* molybdenum boride (MoB4) (Immm, no. 71): PET-MAD-S 1.6 (machine-learned potential) atomic volume 8.4 Å^3/atom
* ordered In0.5Al0.25Ga0.25P0.5As0.5 (P1, no. 1), 2/2 superlattice: MACE-MPA-0 (machine-learned potential) atomic volume 25.1 Å^3/atom
* PdPtGeSi (Pm, no. 6), 1/1 superlattice: PET-OMAD-S (machine-learned potential) atomic volume 15.4 Å^3/atom
* MgCdPbZnTe4 (Cm, no. 8), 2/2 superlattice: PET-OMat-S (machine-learned potential) atomic volume 35.4 Å^3/atom
* Pb3CdSe2S2 (R-3m, no. 166), 4/4 superlattice: DFT-PBE atomic volume 27.2 Å^3/atom
* tetragonal WSi2: r²SCAN+D3(BJ) atomic volume 13.2 Å^3/atom; vs lab value: volume = 13.48 Å³/atom (diffraction)
* ordered Ba0.5Sr0.5TiO3 (P4/mmm, no. 123), 1/1 superlattice: rigid-ion Morse (force field) atomic volume 12.4 Å^3/atom
* Co2PdPtNi2 (P3m1), 1 + 1 superlattice: DFT-PBEsol atomic volume 12.2 Å^3/atom
* ordered In0.25Ga0.75As0.5Sb0.25P0.25 (Pm, no. 6), 2/2 superlattice: PET-OMAD-S (machine-learned potential) atomic volume 24.7 Å^3/atom
* tin phosphide (SnP) (P-3m1, no. 164): DFT-PBE atomic volume 26.1 Å^3/atom
* ordered Zr0.5Ti0.5Si (Pmc2_1, no. 26), 4/4 superlattice: DFT-PBEsol atomic volume 16.0 Å^3/atom
* NiAs-type CrTe: SevenNet-l3i5 (machine-learned potential) atomic volume 23.3 Å^3/atom; vs lab value: volume = 21.31 Å³/atom (diffraction)
* Co2Ni2CuPd intermetallic (P3m1, no. 156), 1/1 superlattice: EAM (force field) atomic volume 12.0 Å^3/atom
* SnCdSeS (R-3m), 2 + 2 superlattice: DFT-PBEsol atomic volume 23.1 Å^3/atom
* indium manganese aluminum oxide (In2MnAlO6) (P-3m1, no. 164), 2/2 superlattice: MACE-MPA-0 (machine-learned potential) atomic volume 11.7 Å^3/atom
* Ni2AgSn intermetallic (Fm-3m, no. 225): DFT-PBE atomic volume 15.0 Å^3/atom
* cubic SrTiO3: DFT-PBEsol atomic volume 11.8 Å^3/atom; vs lab value: volume = 11.91 Å³/atom (diffraction)
* ordered Hg0.5Zn0.5S (P3m1, no. 156): Stillinger-Weber (force field) atomic volume 22.3 Å^3/atom
* ordered Al0.5Ga0.5Sb0.25As0.75 (P3m1, no. 156), 2/2 superlattice: DFT-PBEsol atomic volume 24.2 Å^3/atom
* ordered Al0.5Ga0.5As (P3m1, no. 156), 4/4 superlattice: GFN1-xTB (tight binding) atomic volume 22.8 Å^3/atom
* ErAu intermetallic (Cmcm, no. 63): DFT-PBEsol atomic volume 23.3 Å^3/atom; vs lab value: volume = 22.59 Å³/atom (diffraction)
* beryllium bromide (BeBr2) (Ibam, no. 72): PBE+D3(BJ) atomic volume 26.3 Å^3/atom; vs lab value: volume = 26.77 Å³/atom (diffraction)
* KLaTiRuO6 (P4mm, no. 99), 1/1 superlattice: DFT-PBEsol atomic volume 11.8 Å^3/atom
* NbCr2RuC2 (P4mm): DFT-PBE atomic volume 11.3 Å^3/atom